{"compound": "ScCu2Si", "space_group": "Cmcm", "system": "(001) surface, 12.6 Å film", "method": "DFT-PBEsol", "vacuum work function [eV]": 4.12}
{"compound": "Pd4Ge", "space_group": "Cmmm", "method": "mBEEF", "remark": "doubtful: it includes the strain energy of another functional's geometry", "formation enthalpy [eV per atom]": -0.42}
{"compound": "Pt3Ni7 (110)", "space_group": "Pmm2", "system": "slab thickness = 4.2 Å", "method": "HISS", "remark": "doubtful: the cells may be in different spin or electronic states, so their differences needn't come from the stated change", "magnetization M [μ_B/atom]": 0.81}
{"compound": "NaFeGe2O6 (001)", "space_group": "C2/c", "system": "slab thickness = 7.9 Å", "method": "DFT-PBEsol", "remark": "not the ground state", "vacuum work function [eV]": 6.13}
{"compound": "V6PtAl", "space_group": "Pm-3", "method": "HISS", "DOS within ~0.4 eV of EF [states/eV per atom]": 0.634}
{"compound": "CaPd2Zn2 (100)", "space_group": "I4/mmm", "system": "slab thickness = 4.1 Å", "method": "DFT-HSE06", "remark": "doubtful: it includes the strain energy of another functional's geometry", "E_surf [J m⁻²]": 0.95}
{"compound": "Y3As2Bi (10-10)", "space_group": "P-3m1", "system": "slab thickness = 3.6 Å", "method": "r²SCAN+SOC", "remark": "doubtful: it includes the strain energy of another functional's geometry", "E_surf [J m⁻²]": 1.42}
{"compound": "NaInSb", "space_group": "P1", "system": "Te substituting for Sb (8-fold site), 1 in 12", "method": "DFT (LDA)", "remark": "doubtful: it includes the strain energy of another functional's geometry", "ΔE_sub [eV]": -0.36}
{"compound": "Zr2FeIn", "system": "(110)-oriented slab, approximately 9 Å thick, indexed in the unit cell of the ordered structure", "method": "DFT-PBEsol", "magnetization M [μ_B/atom]": 0.00}
{"compound": "HfIr6Si4", "space_group": "P-6m2", "system": "neutral Hf-on-Ir antisite (11-fold site), 33-atom cell, from the pure elements", "method": "DFT-HSE06", "remark": "doubtful: it includes the strain energy of another functional's geometry", "E_f [eV]": 0.25}
{"compound": "Zr5CN4 (010)", "space_group": "Immm", "system": "slab thickness = 6.9 Å", "method": "DFT-PBEsol", "E_surf [J m⁻²]": 1.63}
{"compound": "Mg2HgZnTe4 (11-20)", "space_group": "P3m1", "system": "slab thickness = 9.0 Å", "method": "DFT-PBEsol", "E_surf [J m⁻²]": 0.24}
{"compound": "Sb2SeTe2", "space_group": "P-1", "system": "neutral antimony interstitial, 30-atom cell, μi = μi(pure element)", "method": "rev-vdW-DF2", "E_f [eV]": 1.69}
{"compound": "CaAu6Zn6", "space_group": "P6/mmm", "method": "HSE12", "DOS within ~0.4 eV of EF [states/eV per atom]": 0.277}
{"compound": "Ti5Mn4Co (110)", "space_group": "P4/mmm", "system": "slab thickness = 6.2 Å", "method": "DFT-PBEsol", "remark": "doubtful", "DOS within ~0.2 eV of EF [states/eV per atom]": 1.125, "spin polarization near the Fermi level [%]": -42.23, "largest local magnetic moment (spin contribution) [μB]": 2.079}
{"compound": "MgTaRh2", "space_group": "P4/mmm", "system": "(110) surface, 10.7 Å film", "method": "DFT-HSE06", "computed band gap [eV]": 0.00}
{"compound": "Hg2Zn4S3Se3", "space_group": "P1", "system": "Cd substituting for Zn (site 2 of 4), 1 in 8", "method": "optB88-vdW", "computed largest energy gap near the Fermi level [eV]": 0.405, "computed electronic gap between occupied and empty levels [eV]": 0.405}
{"compound": "Co2Pd4NiPt", "space_group": "Pm", "method": "PBEsol+DMFT", "maximum PM-phase persistent d-shell moment [μB]": 1.650, "largest instantaneous d-electron local moment [μB]": 1.939, "mass enhancement factor": 2.954}
{"compound": "TaRu3Al2 (110)", "space_group": "P4/mmm", "system": "slab thickness = 8.7 Å", "method": "rVV10", "remark": "doubtful: it includes the strain energy of another functional's geometry", "E_surf [J m⁻²]": 2.53}
{"compound": "Be12Nb", "space_group": "I4/mmm", "system": "neutral niobium monovacancy, 52-atom supercell, Nb-rich conditions", "method": "DFT-PBEsol", "E_f [eV]": 4.04}
{"compound": "PtInF6", "space_group": "C2/m", "system": "tin replacing indium, 1/4 substitution", "method": "rVV10", "lattice parameter a [angstrom]": 5.456, "lattice constant b [angstrom]": 8.243, "lattice parameter c [angstrom]": 5.348, "mean dopant-site bond length (CN = 6) [angstrom]": 2.263, "relative variation of the volume per atom [%]": 0.579}
{"compound": "Sc3In2Al", "space_group": "P4/mmm", "method": "mBEEF", "DOS within ~0.4 eV of EF [states/eV per atom]": 0.756}
{"compound": "AgGa2Se4", "space_group": "P-42m", "system": "indium replacing silver, 1/4 substitution", "method": "DFT-r2SCAN", "lattice parameter a [angstrom]": 5.411, "lattice parameter c [angstrom]": 6.138, "mean dopant-site bond length (CN = 4) [angstrom]": 2.612, "relative variation of the volume per atom [%]": 0.770}
{"compound": "Ag2HgSiOTeSe2", "space_group": "Cm", "method": "DFT-PBEsol", "atomic volume [A^3/atom]": 24.0}
{"compound": "TaMn (110)", "space_group": "Pm-3m", "system": "slab thickness = 8.6 Å", "method": "DFT-r2SCAN", "vacuum work function [eV]": 4.80}
{"compound": "LaAu2ZnGa2", "space_group": "P-3m1", "system": "(11-20) surface, 8.8 Å film", "method": "DFT-HSE06", "computed band gap [eV]": 0.00}
{"compound": "Ta3W2Ru (110)", "space_group": "P4/mmm", "system": "slab thickness = 4.5 Å", "method": "DFT-PBEsol", "remark": "doubtful", "DOS within ~0.2 eV of EF [states/eV per atom]": 1.244}
{"compound": "Sc6C2Bi3 (101)", "space_group": "I4/mmm", "system": "slab thickness = 4.3 Å", "method": "DFT-r2SCAN", "vacuum work function [eV]": 2.97}
{"compound": "Y5IrRhO12", "space_group": "C2", "method": "optPBE-vdW", "remark": "doubtful: it includes the strain energy of another functional's geometry", "ΔH_mix relative to Y5Ir2O12 (C2/m) and Y5Rh2O12 (C2/m) [meV per atom]": -8.062}
{"compound": "γ-indium monoselenide", "space_group": "R3m", "method": "r²SCAN+D3(BJ)", "lattice parameter a [angstrom]": 4.021, "lattice parameter c [angstrom]": 25.42, "expt.": "a = 4.002, c = 24.961 Å (gamma polytype, rhombohedral, X-ray diffraction)"}
{"compound": "Al2MnWO8", "space_group": "Cmmm", "system": "(010) surface, 9.7 Å film", "method": "r²SCAN+rVV10", "E_surf [J m⁻²]": 0.70}
{"compound": "SnBiSbTe4", "system": "nanosheet", "method": "rVV10", "conduction band minimum below the vacuum level [eV]": 4.47}